crystal  space group  case  functional  average volume per atom [A^3/atom]  experiment
Cu$_{2}$CdSnS$_{2}$Te$_{2}$  #42  at 2 GPa  r2SCAN meta-GGA  24.7  -
NbTiN2  Pmc21  -  AM05  10.2  -
Al$_{4}$SnO$_{8}$  #12  -  r2SCAN meta-GGA  10.6  -
SiSn  #186  -1% biaxial strain in the (0001) plane  GFN1-xTB (tight binding)  27.3  -
GeTe  #31  -  r2SCAN+rVV10  27.1  GeTe (Fm-3m): volume = 26.81 Å³/atom (diffraction)
Nb$_{2}$PtS$_{4}$Se$_{2}$  #156  -  r2SCAN+D3(BJ)  20.3  -
TiRhAg$_{2}$  #139  at 3 GPa  HSE06 hybrid DFT  15.4  -
MgHfAg$_{4}$  #65  at 3 GPa  DFT (PBEsol)  17.1  -
Zr$_{5}$V  #12  -  HSE06 hybrid DFT  21.6  -
K$_{2}$AuCoO$_{4}$  #6  -  DFT (PBEsol)  18.4  -
In$_{2}$Sb$_{2}$S$_{3}$Se$_{3}$  #160  -1% biaxial strain in the (0001) plane  r2SCAN+D3(BJ)  24.6  -
CrWPt8Pd2  Fmmm  -  MACE-MPA-0 (machine-learned potential)  15.3  -
Ga$_{7}$P$_{2}$AsSb$_{4}$  #160  -  PET-OMAD-S (machine-learned potential)  25.1  -
ScFe  Pm-3m  -  PET-OMat-S (machine-learned potential)  15.1  -
Sc$_{3}$Sb$_{2}$S  #164  -  r2SCAN+SOC  22.7  -
Sb$_{2}$GeS  #122  -  DFT (PBEsol)  27.9  -